PBE0@PBE run on InGa2AlO6 in R3, R3 order with 46% unlike pairs finished: calculated energy band gap = 5.1 eV
LDA run on Ge4SSe3 in Pm, +2% uniaxial strain along [100], other dimensions held finished: calculated energy band gap = 0.8 eV; vs experimental value: GeS0.25Se0.75 (alloy, Pnma): band gap 1.27 eV (nanostructure, diffuse reflectance)
HSE06 run on Hf2TiS3Se3 in Cm, biaxial ε_∥ = +0.75%, (001) plane finished: calculated energy band gap = 0.9 eV
PBE+rVV10L run on ordered W0.25Mo0.75Te2 in Pmm2 finished: calculated energy band gap = 0.7 eV
LDA run on CrMn2GaN in Pmm2 finished: calculated energy band gap = 0.0 eV
r2SCAN run on ScLuAl2O6 in P-3m1, in the unit cell of YLuAl2O6 finished: calculated energy band gap = 4.3 eV
HSE06 run on MoSeTe, freestanding sheet finished: calculated energy band gap = 1.9 eV
r²SCANh run on ScGaO3 in Pnma, +1.5% strain along the [001] axis, no transverse cell relaxation finished: calculated energy band gap = 5.5 eV
PBE run on NiFe in P-6m2, uniaxial [1-100] strain of -1.6% finished: calculated energy band gap = 0.0 eV
HSE06 run on Mg2TiGeO6 in R3 finished: calculated energy band gap = 5.1 eV
r2SCAN run on ordered ZnS0.75Se0.25 in Pm, uniaxial [001] strain of +1.5% finished: calculated energy band gap = 2.3 eV
SCAN run on ordered CaHf0.5Zr0.5O3 in Fm-3m, in the unit cell of Pb2HfZrO6 finished: calculated energy band gap = 4.0 eV